{"formula": "In6SbPTe4", "sg": "C2/m", "xc": "HSE06 hybrid DFT", "theoretical band-gap energy [eV]": 0.00}
{"formula": "tetragonal YC2", "case": "[110] axis strained uniaxially by -2%", "xc": "LDA+SOC", "theoretical band-gap energy [eV]": 0.00, "experimental value": "unstrained YC2 (I4/mmm): band gap = 0 eV (a metal, no gap)"}